Simulation summary

Within HSE03, a 2D form of tin(II) selenide (in-plane ε_xx = ε_yy = -1%) (remark: doubtful: the k-points may have missed a band edge, or a crossing of bands) is found to have a calculated electronic band gap of 1.01 eV.
manganese monosulfide [#166] (+1.6% [0001] uniaxial strain) was studied in DFT (PBE), where its calculated electronic band gap equals 0.68 eV.
Within GW (G0W0@PBE), ordered In0.25Ga0.25Al0.5N [#156] is found to have a calculated electronic band gap of 2.15 eV.
Within HSE06@PBE, CsCdBr3 [P63/mmc] (+3.6% shear strain between [11-20] and [1-100]) is found to have a calculated electronic band gap of 3.96 eV. As measured, unstrained CsCdBr3 (P63/mmc) has an optical gap of 4.1 eV (experimental value quoted from earlier work).
Within DFT (PBE), ordered Mg0.5Zn0.5O [#156] (remark: doubtful) is found to have a calculated electronic band gap of 1.49 eV. Experiment gives Mg0.5Zn0.5O (alloy) a band gap of 4.5 eV (film, metastable solid solution).
Within DFT-LDA, Ca3PbF8 [Cmmm] is found to have a calculated electronic band gap of 4.96 eV.
Within GW (G0W0@PBE), perovskite-type RbNbO3 [Amm2] is found to have a calculated electronic band gap of 3.52 eV.
Within GW (G0W0@PBEsol), ScInAlN3 [#107] is found to have a calculated electronic band gap of 1.97 eV.
Ti2N2O [#36] was studied in DFT (PBEsol), where its calculated electronic band gap equals 2.10 eV.
HfSiO4 [P21/c] was studied in HSE06@PBE, where its calculated electronic band gap equals 5.03 eV. In the lab, HfSiO4 (amorphous) shows a band gap of 6.0 eV.
Within HSE06@PBE, lead metaantimonate [#162] (at 1.5 GPa) is found to have a calculated electronic band gap of 3.08 eV. Experimentally, PbSb2O6 (P-31m) has an optical gap of 3.54 eV (taking the edge as indirect, at an unstated temperature, by diffuse reflectance, on a powder).
cubic BaZrO3 [Pm-3m] (started as P4mm) was studied in HSE06@PBE, where its calculated electronic band gap equals 5.05 eV. In the lab, it shows a band gap of 4.74 eV (cubic perovskite, UV-visible transmittance).
cubic potassium metaniobate ((001) biaxial strain, ε = +2%) was studied in DFT (PBEsol), where its calculated electronic band gap equals 1.41 eV.
dolomite-type BaB2TiO6 was studied in rev-vdW-DF2, where its calculated electronic band gap equals 2.62 eV.
ordered Sn0.25Ge0.75O2 [#5] was studied in HSE06@PBE, where its calculated electronic band gap equals 4.59 eV.
ZnHfO3 [#161] (strained +1.5% in shear between [11-20] and [0001]) was studied in DFT (PBEsol), where its calculated electronic band gap equals 3.53 eV.
Within r2SCAN meta-GGA, HfNbTi2O8 [#47] (+2% (001) biaxial strain, out-of-plane dimension fixed) is found to have a calculated electronic band gap of 0.00 eV.
Within HSE06@PBE, Ba2PbGeF12 [#12] (under uniaxial strain of -4.5% in the [010] direction, other dimensions fixed) is found to have a calculated electronic band gap of 5.58 eV.
Within optB88-vdW, LiZrNbAg [Pmm2] (-1% biaxial strain in the (100) plane) is found to have a calculated electronic band gap of 0.00 eV.
W3SnS7Se [P3m1] was studied in rev-vdW-DF2 (remark: doubtful: the gap is so narrow that the bands may be crossed or inverted), where its calculated electronic band gap equals 0.05 eV.
CdMnTi2O6 [#146] was studied in LDA+U, where its calculated electronic band gap equals 2.54 eV.
Within DFT (PBE), calcite-type indium(III) borate is found to have a calculated electronic band gap of 2.63 eV. When it is measured, the band gap is 5.3 eV (calcite type, powder).
thiospinel CuIr2S4 was studied in rVV10, where its calculated electronic band gap equals 0.00 eV. In the lab, CuIr2S4 (triclinic charge-ordered low-temperature phase, P-1) shows a band gap of 0.15 eV (single crystal, infrared reflectance).
Si3N4 [Fd-3m] (on the lattice of Ge3N4) was studied in HSE06@PBE, where its calculated electronic band gap equals 3.94 eV. As measured, unstrained Si3N4 (amorphous) has a band gap of 5.0 eV (298 K).